{"formula": "BiInO3", "sg": "Cm", "xc": "HSE06", "calculated smallest direct gap [eV]": 4.636}
{"formula": "CsRbSn2O3", "sg": "R-3m", "case": "under an applied pressure of 4.5 GPa", "xc": "r2SCAN+rVV10", "calculated smallest direct gap [eV]": 0.862}
{"formula": "BeCd2ZnTe4", "sg": "R3m", "xc": "LDA+U", "calculated smallest direct gap [eV]": 0.820}
{"formula": "YAlO3", "sg": "Pmc21", "xc": "GW (G0W0 from HSE06)", "calculated smallest direct gap [eV]": 6.916}
{"formula": "LiSnP", "sg": "R-3m", "case": "on the lattice of LiSnAs", "xc": "HSE06", "calculated smallest direct gap [eV]": 0.196}
{"formula": "Ba2LuPO6", "sg": "Fm-3m", "case": "+0.8% biaxial strain in the (001) plane", "xc": "HSE06", "calculated smallest direct gap [eV]": 6.245, "energy relative to the unstrained cell [meV/atom]": 1.570, "mean in-plane stress, positive in tension [GPa]": 2.472}
{"formula": "Sr2ScO3Cl", "sg": "P4/nmm", "case": "+3% uniaxial strain along [110]", "xc": "LDA", "calculated smallest direct gap [eV]": 3.839}
{"formula": "ordered Hf0.5Ti0.5GeO4", "sg": "Cmmm", "xc": "HSE06", "calculated smallest direct gap [eV]": 3.104}
{"formula": "NaInSe2", "sg": "P-3m1", "case": "-3% biaxial strain in the (0001) plane", "xc": "HISS", "calculated smallest direct gap [eV]": 2.568}
{"formula": "RbMg4Sb3", "sg": "P4/mmm", "xc": "HSE06", "calculated smallest direct gap [eV]": 1.618}
{"formula": "CsCl-type CsI", "sg": "Pm-3m", "case": "under an applied pressure of 0.5 GPa", "xc": "HSE06", "calculated smallest direct gap [eV]": 4.999, "lab value": "CsI (Pm-3m) at ambient pressure: band gap 6.2 eV"}
{"formula": "RbCdSbBr3Cl3", "sg": "P1", "case": "+0.8% uniaxial strain along [100]", "xc": "SCAN", "calculated smallest direct gap [eV]": 3.395}
{"formula": "ZnGa2SnN4", "sg": "Pmm2", "xc": "HSE06", "calculated smallest direct gap [eV]": 1.098}
{"formula": "NaCuHgSiS4", "sg": "I-4", "xc": "HISS", "calculated smallest direct gap [eV]": 2.581, "hole mass (harmonic mean over directions) [m_e]": 1.517}
{"formula": "AlIn2N3", "sg": "Imm2", "xc": "MS0", "calculated smallest direct gap [eV]": 0.755}
{"formula": "AgInSTe", "sg": "I212121", "xc": "GW (G0W0 from HSE06)", "calculated smallest direct gap [eV]": 1.228}
{"formula": "ordered AuGaS0.5Se1.5", "sg": "C2", "xc": "r2SCAN", "remark": "doubtful: this method may have relaxed the cell to another structure than the given one", "calculated smallest direct gap [eV]": 1.823}
{"formula": "HfZr3Br8", "sg": "R3m", "case": "on the lattice of HfZr3Cl8", "xc": "DD-PBE0", "calculated smallest direct gap [eV]": 0.839}
{"formula": "YTaN2O", "sg": "Fmm2", "xc": "TASK", "calculated smallest direct gap [eV]": 2.517, "lab value": "YTaN2O (alloy, Pnma): band gap 2.1 eV (diffuse reflectance)"}
{"formula": "ordered Ga0.25Al0.75N", "sg": "R3m", "case": "under an applied pressure of 12 GPa", "xc": "MS2", "calculated smallest direct gap [eV]": 3.672, "lab value": "Ga0.25Al0.75N (alloy, wurtzite, P63mc): band gap 5.25 eV (film, 300 K, deep-UV photoluminescence)"}
{"formula": "r-BN", "sg": "R3m", "case": "at 4 GPa", "xc": "GAM", "calculated smallest direct gap [eV]": 5.218, "lab value": "BN (hexagonal (layered), P63/mmc): smallest direct gap 6.42 eV (film, 300 K, photocurrent excitation spectroscopy)"}
{"formula": "Rb2LiInBr2Cl4", "sg": "P-1", "xc": "r2SCAN0", "calculated smallest direct gap [eV]": 5.505}
{"formula": "ordered Hf0.5Zr0.25Ti0.25Se2", "sg": "P3m1", "xc": "HISS+SOC", "calculated smallest direct gap [eV]": 1.072}
{"formula": "Sc2InAl2N5", "sg": "R3m", "xc": "HSE06", "calculated smallest direct gap [eV]": 2.855}
{"formula": "chalcopyrite CuGaSe2", "sg": "I-42d", "case": "-0.8% uniaxial strain along [100]", "xc": "WC", "remark": "doubtful: the gap is so narrow that the bands may be crossed or inverted", "calculated smallest direct gap [eV]": 0.102, "lab value": "unstrained CuGaSe2 (chalcopyrite, I-42d): band gap 1.68 eV"}
{"formula": "La3CuSnSe7", "sg": "P63", "case": "+1.2% biaxial strain in the (0001) plane", "xc": "mBEEF", "calculated smallest direct gap [eV]": 1.747}
{"formula": "Al3As2Sb", "sg": "I-4m2", "case": "under an applied pressure of 2 GPa", "xc": "rSCAN", "calculated smallest direct gap [eV]": 1.637}
{"formula": "CdInPSe", "sg": "R3m", "case": "at the lattice parameters of CdInPS", "xc": "PBE0", "calculated smallest direct gap [eV]": 2.049}
{"formula": "ordered Ga0.25Al0.75P0.75Sb0.25", "sg": "Cm", "xc": "HISS", "calculated smallest direct gap [eV]": 1.398, "hole mass (harmonic mean over directions) [m_e]": 0.324, "shear modulus (Hill average) [GPa]": 48.59, "Young's modulus (Hill average) [GPa]": 121.9, "Poisson's ratio (Hill average)": 0.254, "Vickers hardness (empirical estimate) [GPa]": 7.338}
{"formula": "BeZnTe2", "sg": "R3m", "case": "+4.5% (0001) biaxial strain", "xc": "TASK", "calculated smallest direct gap [eV]": 2.643}
{"formula": "Na2LaTlI6", "sg": "R3", "case": "at 2 GPa", "xc": "TASK", "calculated smallest direct gap [eV]": 3.582}
{"formula": "ordered In0.2Ga0.6Al0.2As0.4Sb0.6", "sg": "Cm", "case": "under an applied pressure of 1.5 GPa", "xc": "HSE06", "calculated smallest direct gap [eV]": 0.981}